Computed values

Y₂Pt₈P (Cm), neutral interstitial O atom, supercell size: 33 atoms
functional: HSE06
DOS near E_F (about ±0.4 eV): 0.331 states/eV per atom

Cr₈N (P4₂/mnm), neutral N antisite on the Cr site (8-fold site), supercell size: 36 atoms
functional: r²SCAN+rVV10
remark: doubtful: the cells may be in different spin or electronic states, so their differences needn't come from the stated change
DOS near E_F (about ±0.4 eV): 0.411 states/eV per atom

full-Heusler CsK₂Sb, (110) slab, 6.0 Å thick film
functional: LAK
EA: 1.91 eV
experimental value: CsK2Sb (cubic, Fm-3m): electron affinity = 1.1 eV (p-type photocathode)

NaTaBr₆ (C2/m), 2D sheet, 2-layer-thick film
functional: vdW-DF-cx
remark: doubtful
effective mass of electrons: 1.66 mₑ

V2Ru3Ir3 (P-6m2), Cu substituting for Ir, 1 in 9
functional: HSE06
DOS near E_F (about ±0.4 eV): 0.680 states/eV per atom

CrPO₅ (Cc), neutral O vacancy (site 2 of 5), supercell size: 28 atoms
functional: DD-r²SCANH
calculated HOMO-LUMO gap: 2.180 eV
net spin magnetic moment per cell: 6 μB
highest spin magnetic moment among all atomic sites: 2.486 μB

MgSc₃In₂, (110) surface slab, ≈8 Å thick, In → Al substitution at the outermost In sites
functional: vdW-DF3-opt2
DOS near E_F (about ±0.2 eV): 1.309 states/eV per atom

MoPd3Se8 (R-3)
functional: PBEsol
volume per atom: 19.1 Å^3/atom

LaPdBi₂ (C2/m), Bi-site Sn (4-fold site), 1 out of 16
functional: BEEF-vdW
remark: doubtful: it includes the strain energy of another functional's geometry
substitution energy: -0.18 eV

ScCuSe2 (C2/m), (100) surface, 12.5 Å film
functional: r2SCAN
surface energy: 0.33 J m-2

AuInTe₂ (Pbcn), neutral Te antisite on the In site, relative to the pure elements, supercell of 32 atoms
functional: HSE06+D3(BJ)
remark: doubtful: it includes the strain energy of another functional's geometry
formation enthalpy: 2.67 eV

ordered CdS₀.₇₅Se₀.₂₅ (P3m1)
functional: r2SCAN
a-axis lattice constant: 4.210 Å
lattice parameter c: 13.71 Å

CoWP2 (P63/mmc), (11-20) surface, 6.5 Å film
functional: N12
surface energy: 2.64 J m-2

VCrB₂ (Amm2), neutral vanadium vacancy, relative to the pure elements, supercell of 28 atoms
functional: LAK
remark: doubtful: it includes the strain energy of another functional's geometry
formation enthalpy: 3.60 eV

Ca₈Bi₅S (I-4), Bi-site Pb (site 1 of 2), 1 out of 10
functional: LAK
DOS near E_F (about ±0.4 eV): 0.342 states/eV per atom

ordered Sr₀.₅Ca₀.₅CrO₄ (I-4m2)
functional: PBEsol
remark: doubtful
m_h* (harmonic average over directions): 4.930 mₑ

ordered Ba₂Zn₀.₇₅Hg₀.₂₅As₀.₅P₁.₅ (P1)
functional: PBEsol
remark: doubtful: the gap is so narrow that the bands may be inverted
effective mass of electrons: 0.18 mₑ

Na3VO3S (R3c), Cl substituting for S, 1 in 4
functional: PBEsol
substitution energy: 0.38 eV

Ti₃Se₄ (C2/m), (110) slab, 10.0 Å thick film
functional: r2SCAN
work function φ: 4.57 eV

Zn4SnGeO8 (C2/m), neutral Ge-on-Zn antisite (4-fold site), 28-atom cell
functional: HSE06
calculated widest gap in the density of states around E_F: 0.917 eV
calculated HOMO-LUMO gap: 0.872 eV

MnCrIr₆ (P-6m2)
functional: r²SCAN+rVV10
magnetic moment: 0.38 Bohr magnetons per atom

ordered W₀.₇₅Mo₀.₂₅S₁.₅Te₀.₅ (P-6m2), neutral Mo antisite on the W site (next to 6 Te), relative to the pure elements, supercell of 36 atoms
functional: rev-vdW-DF2
formation enthalpy: -0.64 eV

Ba2AuO2I (R-3m), (11-20) surface, 8.7 Å film
functional: r2SCAN
surface energy: 0.44 J m-2

L21 GdCu₂In, (110) slab, 7.0 Å thick film
functional: PBEsol+SOC
work function φ: 3.57 eV

defect chalcopyrite ZnGa2Se4 (I-4), In substituting for Zn, 1 in 5
functional: r²SCAN+D4+SOC
remark: doubtful: it includes the strain energy of another functional's geometry
substitution energy: 1.61 eV

Sr₂GeSe₄ (Ama2), Se-site Bi (3-fold site), 1 out of 16
functional: HSE06
substitution energy: 2.49 eV

Co₆Ni₇Cu (P3m1), Co-site Zn (site 1 of 6), with 4.17% zinc
functional: r2SCAN
DOS near E_F (about ±0.4 eV): 0.888 states/eV per atom
spin polarization near the Fermi level: -67.97 %
net spin magnetic moment per cell: 60.59 μB
highest spin magnetic moment among all atomic sites: 1.989 μB

ordered Mg₀.₅Hg₀.₅Te (Pmn2₁)
functional: HSE06
calculated band gap: 1.30 eV

Hf₃N₄ (Pnma)
functional: HSE06
volume per atom: 12.1 Å^3/atom
experimental value: Hf3N4 (I-43d): volume = 10.75 Å³/atom (diffraction)

ScZrAuZn (P4mm), Zr-site Ta, 1 out of 8
functional: PBEsol
a-axis lattice constant: 3.281 Å
lattice parameter c: 6.789 Å
average distance from the dopant site to its 14 nearest neighbors: 3.055 Å
volume change per atom: -0.813 %

MnAu₅Zn₂ (Pbam), neutral Mn vacancy, supercell size: 32 atoms
functional: HSE03
DOS near E_F (about ±0.4 eV): 0.264 states/eV per atom
spin polarization near the Fermi level: -4.87 %
net spin magnetic moment per cell: 13.64 μB
highest spin magnetic moment among all atomic sites: 4.457 μB

CdO (I4/m), neutral O vacancy, cadmium-rich, 24 atoms/cell
functional: r2SCAN
formation enthalpy: 0.49 eV